First-principles data

ThSi2-type barium digermanide
functional: WC
volume: 27.7 Å³/atom
experimental value: volume = 27.76 Å³/atom (diffraction)

Lu3As2Bi (space group P-3m1)
functional: HISS
density of states within about 0.2 eV of the Fermi level: 0.123 states/eV per atom

SrSb2O4 (space group C2/m)
functional: rVV10
remark: without LO-TO splitting
highest zone-center phonon frequency: 695 cm-1

Mo3Ta (space group Immm)
functional: HSE06
calculated band gap: 0.00 eV

Li2Tl2STe3 (space group C2)
functional: evGW@r2SCAN
calculated smallest direct gap: 1.661 eV

Au2Y3 (space group Cmmm)
functional: PET-OMAD-S (machine-learned potential)
lowest optical phonon at the zone centre (negative if imaginary): 38.47 cm⁻¹

strontium disulfide (SrS2) (space group Immm)
functional: OFR2
volume: 25.9 Å³/atom

PbMg2SiAs4 (space group I-4)
functional: r2SCAN+SOC
volume: 26.2 Å³/atom

AlZn2Au3 (space group Cmmm)
functional: PBEsol+D3(BJ)
calculated band gap: 0.00 eV

AuMgSrSi2 (space group I-4m2)
functional: SG4
density of states within about 0.2 eV of the Fermi level: 0.236 states/eV per atom

In5AuLa (space group P4/mmm)
functional: HSE06
density of states within about 0.2 eV of the Fermi level: 0.334 states/eV per atom
shear modulus (Hill average): 26.62 GPa
Young's modulus (Hill average): 69.55 GPa
elastic constant C11: 102.9 GPa
elastic constant C12: 27.46 GPa
elastic constant C13: 43.86 GPa

NbTl2RbSe4 (space group I-42m), at 1 GPa
functional: MACE-MPA-0 (machine-learned potential)
volume: 31.3 Å³/atom

Ga4PSb3 (space group P3m1), on the lattice of In4PSb3
functional: r2SCAN+SOC
calculated band gap: 0.00 eV

AuAsTe4 (space group C2/m), at 6 GPa
functional: PBEsol
remark: without LO-TO splitting
highest zone-center phonon frequency: 178 cm-1

PbAgTeF (space group P4/nmm), at 6 GPa
functional: r2SCANh
calculated smallest direct gap: 2.383 eV

Zn5Be3S7Se (space group P3m1)
functional: PBEsol
volume: 17.7 Å³/atom

Mg3GeO (space group Pm-3m)
functional: PBEsol
remark: without LO-TO splitting
highest zone-center phonon frequency: 425 cm-1

NiSc2Mg2 (space group I4/mmm), +1% biaxial strain in the (001) plane
functional: HSE06
density of states within about 0.2 eV of the Fermi level: 0.387 states/eV per atom

Zn2Cd2Mg2Se5S (space group C2)
functional: PBEsol
lowest optical phonon at the zone centre (negative if imaginary): 44.35 cm⁻¹

PbZrHf2Se8 (space group P3m1)
functional: r2SCAN+D3(BJ)
remark: without LO-TO splitting
highest zone-center phonon frequency: 259 cm-1

LiTaRuSn (space group F-43m)
functional: SCAN
volume: 15.3 Å³/atom

TaTiB2 (space group Amm2)
functional: HSE06
bulk modulus: 268 GPa

MoZrN (space group P4/nmm)
functional: PBEsol+DMFT
largest lasting moment of a d shell in the paramagnet: 0.091 μB
largest instantaneous moment of a d shell: 1.737 μB
mass enhancement of the quasiparticles: 1.076

AuNa3I2 (space group I4/mmm)
functional: LDA
elastic constant C13: 7.99 GPa
elastic constant C33: 48.37 GPa
elastic constant C44: 5.17 GPa
Poisson's ratio (Hill average): 0.307
longitudinal speed of sound in a polycrystal: 2.625 km/s
transverse speed of sound in a polycrystal: 1.385 km/s